Computed values

trigonal zinc tin telluride (Zn₂SnTe₃) (space group P3̄m1) was studied in MACE-MPA-0 (machine-learned potential), where its E_form equals -0.23 eV per atom.

monoclinic cesium bismuth telluride (CsBi₄Te₆) (space group C2/m) was studied in GGA-PBEsol, where its orientationally averaged effective hole mass (harmonic average) equals 0.111 mₑ.

RbNa5As2 (space group P3m1) was studied in MACE-MPA-0 (machine-learned potential), where its C44 equals 8.84 GPa, its Voigt-Reuss-Hill Poisson ratio ν_VRH equals 0.227, its polycrystalline longitudinal sound velocity equals 3.338 km s⁻¹, its vt (polycrystal) equals 1.985 km s⁻¹ and its ΘD (elastic) equals 211.8 K.

Within r²SCAN, scheelite-type VLuO₄ is found to have a calculated minimum direct band gap of 2.903 eV. In the lab, VLuO4 (I41/amd) shows a band gap of 3.87 eV (luminescence excitation spectra).

tetragonal lithium titanium lead oxide (LiTiPb₂O₆) (space group I4/m) was studied in DFT-LDA, where its density of states within about 0.2 eV of the Fermi energy equals 0.316 states/eV per atom.

Mo2GaC MAX phase (space group P63/mmc) (+0.75% uniaxial strain along [11-20]) was studied in r²SCAN, where its density of states within about 0.2 eV of the Fermi energy equals 0.539 states/eV per atom, its strain energy equals 0.338 meV atom⁻¹ and its tension-positive uniaxial stress equals 1.396 GPa.

Within r²SCAN, monoclinic SnGeSi₄C₄ (space group Cm) ((010) biaxial strain, ε∥ = -3.6%, ε⊥ = 0) (remark: doubtful) is found to have a strain energy of 49.55 meV atom⁻¹.

Within HSE, Sc4AlC2Pb (space group P-6m2) is found to have a bulk elastic modulus of 96 GPa.

Within GGA-PBEsol, orthorhombic LaPtGa₂ intermetallic (space group Cmmm) (-4.5% (010) biaxial strain) is found to have a density of states within about 0.2 eV of the Fermi energy of 0.585 states/eV per atom and an average in-plane stress (σxx + σyy)/2 (tensile > 0) of -8.727 GPa.

orthorhombic Rb₂CdPb intermetallic (space group Cmcm) was studied in HSE, where its E_form equals -0.19 eV per atom.

hexagonal ZnTe (space group P6₃mc) (uniaxially strained by +2% along [112̄0]) was studied in GLLB-SC, where its orientationally averaged effective hole mass (harmonic average) equals 0.272 mₑ. As measured, unstrained ZnTe (F-43m) has a hole mass of 0.6 m_e (300 K).

Within vdW-DF2, tetragonal MgPd₆Al intermetallic (space group P4/mmm) is found to have a density of states within about 0.2 eV of the Fermi energy of 1.038 states/eV per atom.

Within GGA-PBEsol, Y3CuO (space group P4/mbm) is found to have an E_form of -1.26 eV per atom.

Within rev-vdW-DF2, trigonal ScGe₂SbTe₅ (space group P3m1) is found to have an effective mass of electrons of 0.38 mₑ.

LaZn4Ga2 (space group Cmmm) was studied in HSE, where its atomic volume equals 18.5 Å³ per atom.

Within N12, Ti5Cr3C2N2 (space group C2) (on the lattice of Ti5Mo3C2N2) is found to have a magnetization M of 0.17 μB per atom.